DFT results

TlGeI3 (R3m) | CHGNet 0.3.0 (machine-learned potential) | volume per atom 56.8 Å³/atom
TaTiGe2Si2 (F222) | DFT (PBE) | DOS within ~0.2 eV of EF 0.301 states/eV per atom | G_Hill 103.5 GPa | modulus of elasticity (Hill average) 250.4 GPa
B2 AuLu | r2SCAN+rVV10 | volume per atom 21.1 Å³/atom; vs observed: volume = 21.35 Å³/atom (diffraction)
AuCu3-type YIn3 | SCAN | volume per atom 24.2 Å³/atom; vs observed: volume = 24.33 Å³/atom (diffraction)
ScZrVMn (Pmmm), sheared by +4.5% between the [100] and [010] axes | DFT (PBE) (remark: not the ground state) | DOS within ~0.2 eV of EF 1.248 states/eV per atom | average Fermi velocity 2.303 10⁵ m/s | spin polarisation in the vicinity of the Fermi level -50.65 % | maximum spin magnetic moment on a single atom 2.698 Bohr magnetons | strain energy Es 4.351 meV per atom | shear stress τ 1.829 GPa
TiNbVN3 (Imm2) | r2SCAN meta-GGA | formation energy from the elements -1.44 eV per atom
spinel Co3S4, +0.75% [001] uniaxial strain | DFT (PBEsol) | volume per atom 13.7 Å³/atom; vs observed: unstrained Co3S4 (Fd-3m): volume = 14.84 Å³/atom (diffraction)
Cd5Hg3Te8 (Pm), (010) in-plane biaxial strain of +3%, no out-of-plane cell relaxation | DFT-LDA (remark: doubtful) | strain energy Es 16.98 meV per atom
WRu (R-3m) | r2SCAN meta-GGA (remark: doubtful: it includes the strain energy of another functional's geometry) | formation energy from the elements 0.19 eV per atom
TaWTe4 (P-6m2), -3% biaxial strain in the (0001) plane | revPBE | DOS within ~0.2 eV of EF 0.677 states/eV per atom
B4P2AsSb (Cm) | DFT (PBEsol) | density ρ 4.636 g cm⁻³ | mean nearest-neighbour (NN) spacing 1.998 Å | unit cell dimension a 11.18 Å | b-axis lattice constant 3.364 Å | cell length c 5.839 Å | ∠(a, c) of the conventional cell 99.96 °
Ta3W3C5 (Cm) | r2SCAN meta-GGA | density ρ 15.35 g cm⁻³ | mean nearest-neighbour (NN) spacing 2.161 Å | unit cell dimension a 5.346 Å | b-axis lattice constant 9.239 Å | cell length c 5.369 Å | ∠(a, c) of the conventional cell 109.7 °
GaTe, ultrathin sheet, at the lattice parameters of GaSe | DFT (PBEsol) | ionization potential 4.36 eV
chalcopyrite-type ZnSnP2 | HSE06 hybrid DFT | theoretical electronic band gap 1.76 eV; vs observed: band gap = 1.45 eV (chalcopyrite)
AlNbCo6 (P4/mmm) | DFT-LDA | DOS within ~0.2 eV of EF 1.287 states/eV per atom | spin polarisation in the vicinity of the Fermi level -19.97 % | maximum spin magnetic moment on a single atom 0.569 Bohr magnetons
face-centered cubic Nb | r2SCAN meta-GGA (remark: doubtful: it includes the strain energy of another functional's geometry) | energy relative to bcc 326.6 meV per atom